Compound	Space group	System	Method	Remark	Work function [eV]	measured
CuO	P42/mmc	(101) face, t_film = 12.6 Å	DFT (PBEsol)	-	5.4	CuO (tenorite, C2/c): work function 5.3 eV
NiSi	-	film, in (001) orientation,, thickness ≈ 11 Å, Co substituted for the outermost Ni	DFT (PBEsol)	-	4.5	-
rock-salt AlAs	Fm-3m	(001) face, t_film = 15.9 Å	PBE+D3(BJ)	-	4.7	-
Ir2Pd	I4/mmm	(100) face, t_film = 6.9 Å	DFT (PBEsol)	-	4.9	-
CuAl2-type Zr2Ni	-	(101) face, t_film = 10.2 Å	DFT (r2SCAN)	-	3.5	-
CaHfPt2	Amm2	(010) face, t_film = 10.1 Å	DFT (LDA)	-	3.7	-
L12 Ni3Fe	-	(111) face, t_film = 8.1 Å	DFT (PBEsol)	-	5.2	-
CoNiSi2	Pmc21	(010) face, t_film = 11.6 Å	DFT (PBE)	-	4.2	-
InSbSe3	-	P substituting for Se (next to 3 Sb) in a sheet, 8.33% P	DFT (PBE)	doubtful	5.6	-
B1 NbC	-	(001) face, t_film = 13.3 Å	DFT (PBE)	-	3.7	NbC (Fm-3m): work function 4.1 eV
P2-type NaCoO2	-	(11-20) face, t_film = 4.4 Å	vdW-DF-cx	-	3.2	-
Ta	-	film, in (110) orientation,, thickness ≈ 14 Å, W substituted for the outermost Ta	DFT (PBEsol)	-	4.8	-
WMoGe2Si2	P4mm	(110) surface, 7.0 Å film	DFT (PBEsol)	-	4.3	-
CoNi2Si6	Immm	(001) face, t_film = 11.3 Å	DFT (PBEsol)	-	4.9	-
PdSe2	Pa-3	(001) surface, 15.8 Å film	DFT (PBEsol)	-	4.9	PdSe2 (puckered pentagonal layered, Pbca): work function 4.88 eV (film, 20 layers, Kelvin probe force microscopy)
fcc Pd	-	(111) face, t_film = 11.2 Å	DFT (PBEsol)	-	5.4	work function 5.55 eV ((111) face)
SrSnP	-	film, in (001) orientation,, ~9 Å thick, indexed on the ordered crystal's axes	WC	doubtful	4.6	-
CoPd	Pmmm	(110) surface, 6.4 Å film	optB88-vdW	-	5.2	-
RuCoAl2	P4/mmm	(110) face, t_film = 8.2 Å	DFT (PBEsol)	-	4.9	-
NiCuAl2	P4/mmm	(110) face, t_film = 8.2 Å	DFT (PBEsol)	-	4.8	-
AlB2-type VB2	-	(11-20) face, t_film = 7.5 Å	DFT (PBEsol)	-	5.3	VB2 (P6/mmm): work function 3.88 eV
TaVS5	Pmm2	isolated sheet, 1-layer	PBE+D3(BJ)	doubtful	5.8	-
NiHgAl4	R-3m	(11-20) face, t_film = 8.3 Å	DFT (LDA)	-	4.3	-
beta-MnB	-	(001) face, t_film = 6.1 Å	DFT (LDA)	-	4.7	-